Simulation summary

OFR2 run on TiPd2 (I4/mmm), at 15 GPa finished: V/N = 14.0 A^3/atom
hybrid DFT (HSE06) run on Li4Ba2SrCaP4 (C2/m, no. 12) finished: calculated band gap E_g = 1.56 eV
hybrid DFT (HSE06) run on Ti6In2O (Fm-3m, no. 225) finished: calculated band gap E_g = 0.40 eV
DFT (PBEsol) run on Ag5Zn2 (P-1, no. 2) finished: V/N = 15.9 A^3/atom
ωB97X run on KYbSe2 (P63/mmc) (remark: 4f levels left out) finished: calculated smallest direct gap = 8.033 eV
DFT (PBEsol) run on ScCsSe2 (R-3m) finished: calculated density = 4.969 g/cm^3, mean nearest-neighbour (NN) spacing = 2.915 Å, lattice constant a = 3.990 Å, cell parameter along the c axis = 24.42 Å, average distance from the Sc site to its 6 nearest neighbors = 2.726 Å
DFT (PBEsol) run on Bi2WO6 (Aea2), +1% biaxial strain in the (100) plane finished: V/N = 14.0 A^3/atom; vs experiment: unstrained Bi2WO6 (Pca21): volume 13.53 Å³/atom (296 K, diffraction)
rev-vdW-DF2 run on zinc-blende CdSe (F-43m, no. 216) finished: V/N = 29.1 A^3/atom; vs experiment: CdSe (P63mc): volume 28.05 Å³/atom (diffraction)